Within revPBE, Cd2SeTe (space group P3m1) is found to have a formation energy of -0.54 eV atom⁻¹.
HfO6Pb2Sn (space group P4mm) was studied in MACE-MPA-0 (machine-learned potential), where its formation energy equals -2.13 eV atom⁻¹.
Zr4H7O (space group P-43m) was studied in WC (remark: doubtful: it includes the strain energy of another functional's geometry), where its formation energy equals -0.99 eV atom⁻¹.
Within PET-OMAD-S (machine-learned potential), spinel mercury indium sulfide is found to have a formation energy of -0.51 eV atom⁻¹.
Within GGA-PBE, Al6AsN4P (space group Cm) is found to have a formation energy of -0.89 eV atom⁻¹.
Within r²SCAN, Au2PSbSi (space group Amm2) (remark: doubtful: it includes the strain energy of another functional's geometry) is found to have a formation energy of 0.24 eV atom⁻¹.
Within PET-OMAD-S+D3(BJ) (machine-learned potential), Al5Ga3S2Se3Te3 (space group Pm) is found to have a formation energy of -0.49 eV atom⁻¹.
Within PET-OMAD-S (machine-learned potential), a freestanding sheet of HfSeTe (space group P3m1) (layer number N = 1) (remark: doubtful: it includes the strain energy of another functional's geometry) is found to have a formation energy of -1.05 eV atom⁻¹.
Within PET-OMAD-S (machine-learned potential), a freestanding sheet of MoReS2Se2 (space group Cm) (layer number N = 1) (remark: doubtful: it includes the strain energy of another functional's geometry) is found to have a formation energy of -0.56 eV atom⁻¹.
Within GGA-PBE, Sn2Si4C5Ge (space group Cm) (remark: doubtful: it includes the strain energy of another functional's geometry) is found to have a formation energy of 0.40 eV atom⁻¹.
germanium(IV) sulfide (GeS2) (space group Ibam) was studied in LDA (remark: doubtful: it includes the strain energy of another functional's geometry), where its formation energy equals -0.35 eV atom⁻¹. Experiment gives GeS2 (P21/c) a formation enthalpy of -125 kJ/mol (at 298 K, by fluorine bomb calorimetry).
CeO6Th2 (space group Immm) was studied in GGA-PBEsol, where its formation energy equals -3.81 eV atom⁻¹.
Within MACE-MPA-0+D3(BJ) (machine-learned potential), La2ScInO6 (space group P21/c) is found to have a formation energy of -3.28 eV atom⁻¹.
Within LDA, Ba2Ge5Sn (space group Amm2) is found to have a formation energy of -0.44 eV atom⁻¹.
Within GGA-PBEsol, GaMgO4Sc (space group R3m) is found to have a formation energy of -2.77 eV atom⁻¹.
WSiC2 (space group Pmn21) was studied in MACE-MPA-0 (machine-learned potential), where its formation energy equals 0.16 eV atom⁻¹.
Within optB88-vdW, BiSbSeTe2 (space group R3m) is found to have a formation energy of -0.24 eV atom⁻¹.
A freestanding sheet of NbS2Se4Te2W3 was studied in GGA-PBEsol, where its formation energy equals -0.59 eV atom⁻¹.
Cs2Pd2PtSe4 (space group Fmmm) was studied in MACE-MPA-0 (machine-learned potential), where its formation energy equals -0.76 eV atom⁻¹.
As3IZn2 (space group C2/c) was studied in GGA-PBE, where its formation energy equals -0.25 eV atom⁻¹.
Within vdW-DF-cx, a freestanding sheet of Hf2S3Se (remark: doubtful: it includes the strain energy of another functional's geometry) is found to have a formation energy of -1.56 eV atom⁻¹.
La3Sn7 (space group Cmmm) was studied in PW91 (remark: doubtful: it includes the strain energy of another functional's geometry), where its formation energy equals -0.57 eV atom⁻¹.
Within PW91, GeSiO4 (space group P21) (remark: doubtful: it includes the strain energy of another functional's geometry) is found to have a formation energy of -2.02 eV atom⁻¹.
Within GGA-PBE, Ge2HfO8Zr (space group C222) is found to have a formation energy of -2.42 eV atom⁻¹.
anatase titania was studied in SevenNet-0 (machine-learned potential), where its formation energy equals -3.09 eV atom⁻¹. When it is measured, the formation enthalpy is -939.7 kJ/mol (anatase, 298 K).
N3TiZr2 (space group Immm) was studied in GGA-PBE, where its formation energy equals -1.71 eV atom⁻¹.
Al6O13Sr4 (space group I-43m) was studied in SevenNet-l3i5 (machine-learned potential), where its formation energy equals -3.03 eV atom⁻¹.
CuH6NaZn2 (space group Fm-3m) was studied in PET-OMat-S (machine-learned potential), where its formation energy equals 0.29 eV atom⁻¹.
monoclinic AlGaO3 (space group C2/m) was studied in GGA-PBEsol, where its formation energy equals -2.51 eV atom⁻¹.
Within LDA, tantalum(V) oxide (Ta2O5) (space group Cmmm) is found to have a formation energy of -3.19 eV atom⁻¹. As measured, Ta2O5 (phase not stated) has a formation enthalpy of -2090 kJ/mol (298 K).
A freestanding sheet of Hf3Se8Ta (space group C2/m) (layer number N = 1) was studied in PBE+D3(BJ), where its formation energy equals -1.07 eV atom⁻¹.
Within WC, CSi3 (space group R3m) (remark: doubtful: it includes the strain energy of another functional's geometry) is found to have a formation energy of 0.27 eV atom⁻¹.